Computed values

Formula  Symmetry  Case  Theory  Remark  Result  measured
CsSbZn  P6₃/mmc, #194  -  r2SCAN+rVV10  -  calculated band gap 0.76 eV  -
AlBaSi  P4/nmm, #129  -  DFT (PBE)  -  density 3.55 g/cm³; cohesive energy 3.63 eV/atom; states at Fermi level 0.64 per eV per atom  -
solid solution of 10 mol% ZnTe in CdTe, Li-doped at a level of 10^18.9 cm⁻³, grown under hydrogen (10^0 bar, 1000 °C, anion share 0.5) and thermally annealed at 600 °C  -  -  VASP (PBEsol with hybrid band edges)  -  log10 of the holes per cm³ 17.36; acceptor level 0.0493 eV; log10 of the solubility per cm³ 21.39; supersaturation -0.507 eV  -
LiOs₃Si₃Zr₂  Amm2, #38  -  DFT (r2SCAN)  -  formation energy -0.66 eV per atom  -
C14 LuMg2  P63/mmc  -  DFT (r2SCAN)  -  formation energy -0.05 eV per atom  -
Dy₅PbPd₂  I4/mcm, #140  -  DFT (r2SCAN)  -  formation energy -0.72 eV per atom  -
O₉Si₂V₂  P3̄m1, #164  -  DFT (r2SCAN)  -  formation energy -2.68 eV per atom  -
CeZrReOs3  P-3m1  (0001) surface, another cut  DFT (PBE)  -  surface energy 1.96 J/m²  -
GaAs containing 2×10¹³ Ge atoms/cm³ and strained by +0.4%  -  -  effective-mass theory with HSE06 parameters and dopant level  the next with an even envelope  splitting to the next level 17.2 meV  -
Si: silicon with 2 As added and 3 Si removed, structure 12650c  -  -  Ours   (PBEsol)  -  energy from the start -0.88 eV  -
solute Sb in host Cu (T = 320 °C, −1.5 GPa applied)  -  -  PBEsol energies in the five-frequency model  positive pressure is hydrostatic tension  activation energy of the solute's diffusion 1.80 eV  -
CaGaHSi(0001) surface  P3m1, #156  -  r2SCAN+rVV10  may be polar  surface energy 0.79 J/m²  -
HfO2: polar orthorhombic HfO2 with 1 Al added, and 1 Hf and 2 O removed, in charge state +1, structure be6bdc  -  -  Ours   (PBEsol)  -  energy from the start 0.02 eV  -
AcPt  Pm3̄m, #221  -  DFT (PBE)  -  formation energy -0.99 eV per atom  -
B₂Ir  C2/m, #12  -  r2SCAN+rVV10  -  density 12.63 g/cm³; cohesive energy 6.83 eV/atom; states at Fermi level 0.36 per eV per atom  -
GaNaO₂  R3̄m, #166  -  hybrid DFT (HSE06)  -  calculated band gap 5.01 eV  -
I₂Li₄Te(0001) surface  P3̄m1, #164  -  r2SCAN+rVV10  -  ionization potential 6.18 eV  -
Ba₃I₃Sb  R3c, #161  -  r2SCAN+rVV10  -  formation energy -1.84 eV per atom  -
BiZnO2Cl  P21/m  -  r2SCAN+D4  -  formation energy -1.49 eV per atom  -
Ir₂Si₂U  P4/nmm, #129  -  DFT (r2SCAN)  -  largest atomic moment 2.17 μB; magnetisation 0.00 T; size of the spin polarisation at Fermi level 0.0 %; lead of parallel spins over the best other order -38.8 meV per magnetic atom  ordered moment 0.1 μB (for U, neutron diffraction)
CaNiO₃  R3̄, #148  -  r2SCAN+U  -  net magnetic moment 0.00 μB per atom  -
AgBa₃O₆Sb  R3̄c, #167  ion: Mn4+  r2SCAN+U, scaled to measurement  -  energy of Mn⁴⁺'s ²E line from r2SCAN+U 1.82 eV  -
AgS₂Sc  Cm, #8  -  hybrid DFT (HSE06)  -  calculated least direct gap 2.03 eV  -
CrO₉SU(110) surface  P1̄, #2  -  r2SCAN+rVV10  -  semilocal ionisation energy 8.88 eV; semilocal electron affinity 6.50 eV  -